YB6 (yttrium hexaboride) in Pm-3m, #221 | PBEsol | theoretical density 3.768 g/cm^3 | avg. NN distance r_NN 1.817 Å | unit-cell parameter a 4.077 Å | mean Y-site bond distance (CN = 24) 2.995 Å [experiment: density = 3.72 g/cm³ (cubic), a = 4.07 Å (D2_1 (CaB6 type))]
SnC8Si in Cm, #8 | PBEsol | theoretical density 4.955 g/cm^3 | avg. NN distance r_NN 1.644 Å | unit-cell parameter a 9.242 Å | b lattice parameter 2.792 Å | c-axis length 7.108 Å | β (conventional cell) 117.4 degrees
HgB2TiO6 in R-3, #148 | PBEsol | theoretical density 5.851 g/cm^3 | avg. NN distance r_NN 1.539 Å | unit-cell parameter a 4.846 Å | c-axis length 15.33 Å | mean Hg-site bond distance (CN = 6) 2.390 Å
bcc niobium, -1% (001) biaxial strain | PBEsol | theoretical density 8.896 g/cm^3 | avg. NN distance r_NN 2.825 Å | d_min(Nb–first shell) 2.825 Å | d_max from Nb to its first coordination shell 2.825 Å | ε_zz (z normal to the (001) plane) 1.164 % [experiment: unstrained Nb (Im-3m): density = 8.58 g/cm³ (298 K, from structural data)]
Al4NAs2Sb in R3m, #160 | PBE | theoretical density 3.790 g/cm^3 | avg. NN distance r_NN 2.297 Å | unit-cell parameter a 3.909 Å | c-axis length 39.09 Å | mean N-site bond distance (CN = 4) 2.195 Å
BiSbTe2 in P3m1, #156 | PBE+D3(BJ) | theoretical density 7.508 g/cm^3 | avg. NN distance r_NN 3.060 Å | unit-cell parameter a 4.359 Å | c-axis length 23.62 Å | mean first-shell distance at the Te site 3.137 Å
Si2GeSb4 in P21/m | PBE | theoretical density 4.417 g/cm^3 | avg. NN distance r_NN 2.666 Å | unit-cell parameter a 11.03 Å | b lattice parameter 4.114 Å | c-axis length 11.12 Å | β (conventional cell) 113.3 degrees
Pt2CoSi6 in P-3m1, #164 | PBEsol | theoretical density 7.743 g/cm^3 | avg. NN distance r_NN 2.362 Å | unit-cell parameter a 3.939 Å | mean Pt-site bond distance (CN = 8) 2.477 Å
MoSi2-type Al2Fe in I4/mmm, #139 | PBEsol | theoretical density 4.872 g/cm^3 | avg. NN distance r_NN 2.467 Å | unit-cell parameter a 2.972 Å | c-axis length 8.478 Å | mean Fe-site bond distance (CN = 14) 2.680 Å [experiment: a = 3.031, c = 8.496 Å (powder XRD)]
Ir3CoSi4 in Pm, #6 | PBE | theoretical density 11.31 g/cm^3 | avg. NN distance r_NN 2.372 Å | unit-cell parameter a 5.521 Å | b lattice parameter 3.157 Å | c-axis length 6.302 Å | β (conventional cell) 90.42 degrees
Ti4SiAl3 in Cmmm, #65 | r²SCAN | theoretical density 4.019 g/cm^3 | avg. NN distance r_NN 2.770 Å | unit-cell parameter a 5.579 Å | b lattice parameter 11.14 Å | c-axis length 3.994 Å | mean Si-site bond distance (CN = 12) 2.790 Å
Pb3SiC2 in P3m1, #156 | r2SCAN+rVV10 | theoretical density 9.181 g/cm^3 | avg. NN distance r_NN 2.196 Å | unit-cell parameter a 3.325 Å | c-axis length 12.72 Å | mean first-shell distance at the Pb site 2.575 Å
GaSb3Se3Te3 in P3m1 | PBE+D3(BJ) | theoretical density 6.047 g/cm^3 | avg. NN distance r_NN 2.796 Å | unit-cell parameter a 4.154 Å | c-axis length 19.38 Å | mean Ga-site bond distance (CN = 6) 3.123 Å
rock-salt chromium nitride in Fm-3m, #225 | LDA (remark: not the ground state) | theoretical density 6.888 g/cm^3 | avg. NN distance r_NN 1.996 Å | unit-cell parameter a 3.993 Å | mean Cr-site bond distance (CN = 6) 1.996 Å [experiment: density = 6.1 g/cm³ (NaCl type, X-ray density, X-ray powder diffraction), a = 4.14 Å (X-ray diffraction)]
In5BN6 in P3m1 | PBEsol | theoretical density 6.609 g/cm^3 | avg. NN distance r_NN 2.007 Å | unit-cell parameter a 3.415 Å | c-axis length 16.64 Å | mean In-site bond distance (CN = 4) 2.130 Å
MoTaN2 in P-6m2, #187 | PBEsol | theoretical density 12.45 g/cm^3 | avg. NN distance r_NN 2.171 Å | unit-cell parameter a 2.932 Å | c-axis length 5.464 Å | mean Ta-site bond distance (CN = 6) 2.182 Å